trigonal C2Hf3NbSi2 in P3m1, No. 156 by r2SCAN+rVV10 → calculated energy gap 0.0 eV
tetragonal K2MgS4Sn in I-42m, No. 121 by PBEsol → directional harmonic mean hole mass ⟨1/m_h*⟩⁻¹ 1.002 m₀, Hill shear modulus 15.43 GPa, E_Hill 38.74 GPa, elastic stiffness coefficient c11 49.35 GPa, elastic stiffness coefficient c12 10.47 GPa
MgZn3Te4 in Pm by r2SCAN+D3(BJ)-ATM → volume per atom 29 Å³/atom
Ca2La4Sn2CN in I4/mmm by r2SCAN (remark: without LO-TO splitting) → highest phonon wavenumber at q = 0 (without LO–TO splitting) 403 1/cm
FeNiAl2 in P4/mmm by HSE06 → lowest optical-branch frequency at the BZ center (negative for an imaginary mode) 198.7 1/cm
3R-S2W, +1.2% uniaxial deformation along [1-100] by SCAN+rVV10 → calculated energy gap 1.1 eV; vs experimental value: unstrained S2W (3R, R3m): optical gap 2.07 eV
tetragonal Ba2CuO4 in I4/mmm, No. 139 by PBEsol → formation enthalpy -1.8 eV/atom
orthorhombic AgNiY2 in Amm2, No. 38, keeping the Y2PtAg lattice by PBEsol+DMFT → largest screened d-shell local moment in the paramagnetic phase 0.040 μ_B, maximum short-time (τ = 0) d-shell moment 0.999 μ_B, mass enhancement m*/m 1.073
monoclinic AsGe2Mg2P3 in C2, No. 5 by LDA (remark: doubtful) → electron effective mass 0.36 m₀
tetragonal AuCuPt2 in P4/mmm, No. 123 by PBEsol → electron-phonon resistivity at 300 K 6 μΩ·cm
rock-salt ZnO in Fm-3m, -1% uniaxial strain along [111] by HISS → calculated energy gap 3.8 eV; vs experimental value: unstrained ZnO (wurtzite, P63mc): band gap 3.37 eV
Co4PtNi in P6/mmm, at 3 GPa by HSE06 → calculated energy gap 0.0 eV
hexagonal Al3CoSc3Si2 in P-62m, No. 189 by MACE-MPA-0 (machine-learned potential) (remark: without LO-TO splitting) → highest phonon wavenumber at q = 0 (without LO–TO splitting) 336 1/cm
tetragonal Ba4ISbTe2 in I4/mmm, No. 139 by r2SCAN → cell parameter a 7.075 Å, lattice constant c 14.30 Å, theoretical density 4.886 g cm⁻³, average nearest-neighbor distance ⟨d_NN⟩ 3.476 Å
tetragonal CoCu2NPd in P4/mmm, No. 123, -4.5% biaxial strain parallel to (001), zero out-of-plane strain by PBEsol → lowest optical-branch frequency at the BZ center (negative for an imaginary mode) 151.0 1/cm
monoclinic AuCaGaIn in C2/m, No. 12, under an applied pressure of 3 GPa by PBEsol → DOS near E_F (about ±0.2 eV) 0.308 states/eV per atom
Y4NiCu3 in P4/mmm by PBEsol → formation enthalpy -0.3 eV/atom
orthorhombic CuO2Sr by mTASK → DOS near E_F (about ±0.2 eV) 0.157 states/eV per atom
trigonal Cu2LaP2Sr in P-3m1, No. 164, keeping the SrLaPt2P2 lattice by r2SCAN → average nearest-neighbor distance ⟨d_NN⟩ 2.674 Å, avg. NN distance at the Cu site (3 neighbors) 2.411 Å
trigonal H6Mg2Sr in P-31m, No. 162 by PBEsol → volume per atom 13 Å³/atom
cubic AlCl6La in Fm-3m, No. 225 by PBEsol+SOC → calculated energy gap 3.7 eV
A15 AuNb3, -1.5% isotropic strain within the (111) plane by OFR2 → calculated energy gap 0.0 eV; vs experimental value: unstrained AuNb3 (Pm-3n): band gap 0 eV (a metal, no gap)
orthorhombic HfTi4Zr in Immm, No. 71 by r2SCAN → DOS near E_F (about ±0.4 eV) 0.963 states/eV per atom
MgCdSe2 in P-4m2 by r2SCAN+rVV10 → volume per atom 27 Å³/atom